Within PET-OMat-S (machine-learned potential), CuCoRhF6 [P312] is found to have a G_VRH of 12.73 GPa, a VRH Young's modulus of 35.81 GPa, an elastic constant C11 of 102.0 GPa, an elastic constant C12 of 65.88 GPa, an elastic constant C13 of 50.70 GPa and an elastic constant C33 of 64.31 GPa. Within EAM (force field), L10 FePt [P4/mmm] is found to have a volume of 13 Å³/atom. Experimentally, it has a volume of 13.70 Å³/atom (diffraction). orthorhombic tin zirconium oxide SnZrO3 [Amm2] (under biaxial strain of -0.5% in the (010) plane) was studied in LMBJ, where its theoretical Eg (direct) equals 3.409 eV. monoclinic PbSi4C5 [Cm] was studied in GGA-PBEsol, where its theoretical Eg (direct) equals 1.045 eV. Within rVV10, trigonal ScBiH2ClI3 [P3m1] is found to have a volume of 25 Å³/atom. Li3MgIr4Zn4 [Cm] was studied in GGA-PBEsol, where its volume equals 13 Å³/atom. Within GGA-PBEsol, monoclinic HfTi2Zn2Al2 intermetallic [C2/m] (under biaxial strain of +1.5% in the (001) plane) is found to have a volume of 16 Å³/atom. rhombohedral Sc4RhCo2Hg intermetallic [R-3m] was studied in HSE, where its magnetic moment per atom equals 0.3 Bohr magnetons per atom. C4H10N4O2 [P-1] (at 4 GPa) was studied in HSE06+D3, where its theoretical Eg equals 6.5 eV. HfTi5Ga2O2 [Amm2] was studied in optB88-vdW, where its density of states N(E) averaged over approximately EF ± 0.2 eV equals 0.656 states/eV per atom. Within M11, hexagonal strontium platinum oxide SrPtO3 [P6_3/mmc] is found to have a theoretical Eg (direct) of 9.225 eV. Within GFN1-xTB (tight binding), rhombohedral B5PAs3Sb [R3m] (under biaxial strain of +1% in the (10-10) plane) is found to have a strain energy of 2.957 meV per atom and an average in-plane stress (σxx + σyy)/2 (tensile > 0) of 3.447 GPa. Within r2SCAN+SOC, monoclinic TiMo3W2PtIr [Pm] is found to have a density of states N(E) averaged over approximately EF ± 0.2 eV of 0.923 states/eV per atom. tetragonal barium strontium titanium oxide Ba3Sr5Ti8O24 [P4/mmm] (under biaxial strain of +1.5% in the (110) plane) was studied in r²SCAN, where its out-of-plane strain ε⊥ for the (110) orientation equals -0.780 %. Within GGA-PBEsol, rhombohedral scandium titanium aluminum oxide ScTi2AlO6 [R3] is found to have a formation energy of -3.1 eV/atom. Within HSE, tetragonal Sr2SH2 [I4/mmm] is found to have a theoretical Eg of 3.6 eV. Within HSE06+D3(BJ), InSe [P63/mmc] (started as wurtzite) (remark: doubtful: it includes the strain energy of another functional's geometry) is found to have a formation energy of -0.3 eV/atom. Experiment gives InSe (phase not stated) a formation enthalpy of -28 kcal/mol (298 K). Within HSE, Ti2MoSiGe5 [C2] is found to have a volume of 15 Å³/atom. pre-perovskite PbTiO3 [I4/m] was studied in DFT-LDA, where its theoretical Eg (direct) equals 2.204 eV. Within LDA (VWN), rhombohedral ScPdCu3Ni intermetallic [R3m] is found to have a theoretical Eg of 0.0 eV. orthorhombic In3BAl2Sb6 [Pmm2] was studied in r²SCAN, where its ρ equals 5.242 g/cm3, its mean nearest-neighbour (NN) spacing equals 2.600 Å, its unit-cell edge length a equals 4.374 Å, its b-axis length equals 13.17 Å, its cell parameter along the c axis equals 6.267 Å and its average distance from the B site to its 4 nearest neighbors equals 2.414 Å. Within DFT-LDA, trigonal strontium tin telluride Sr2SnTe3 [P-3m1] is found to have a reciprocal of the direction-averaged inverse hole effective mass of 0.418 mₑ. rhombohedral TiSHI [R3m] was studied in SevenNet-l3i5+D3(BJ) (machine-learned potential), where its lowest zone-center optical phonon frequency (negative if imaginary) equals 136.1 cm^-1. Within DFT-LDA, hexagonal UIrAl intermetallic [P-62m] is found to have a magnetic moment per atom of 0.5 Bohr magnetons per atom. In experiments on UIrAl (P-62m), the saturation moment per atom is 0.32 μB (magnetization). Within r²SCAN, TlPtBiO6 [P312] is found to have a density of states N(E) averaged over approximately EF ± 0.2 eV of 0.148 states/eV per atom. AlB2-type NbB2 [P6/mmm] was studied in GGA-PBEsol, where its volume equals 9 Å³/atom. trigonal Ga3AlSe3S [P3m1] was studied in r2SCAN+D3(BJ), where its reciprocal of the direction-averaged inverse hole effective mass equals 0.565 mₑ. GdSn3 [P4/mmm] was studied in CHGNet 0.3.0 (machine-learned potential), where its volume equals 26 Å³/atom. Experiment gives GdSn3 (Pm-3m) a volume of 25.46 Å³/atom (diffraction). Within HSE, stannite Cu2CdSiTe4 is found to have a theoretical Eg (direct) of 1.308 eV. CsNaOsO4 [I-4] (-1% uniaxial strain along [001]) was studied in HSE, where its theoretical Eg (direct) equals 2.469 eV, its strain energy equals 0.178 meV per atom and its applied uniaxial stress (σ > 0 for tension) equals -0.168 GPa. Within GGA-PBEsol, tetragonal barium tantalum oxide Ba2TaO4 [I4/mmm] is found to have a lowest zone-center optical phonon frequency (negative if imaginary) of 90.69 cm^-1. Within HSE, rhombohedral scandium gold selenide ScAuSe2 [R-3m] is found to have a theoretical Eg of 1.3 eV.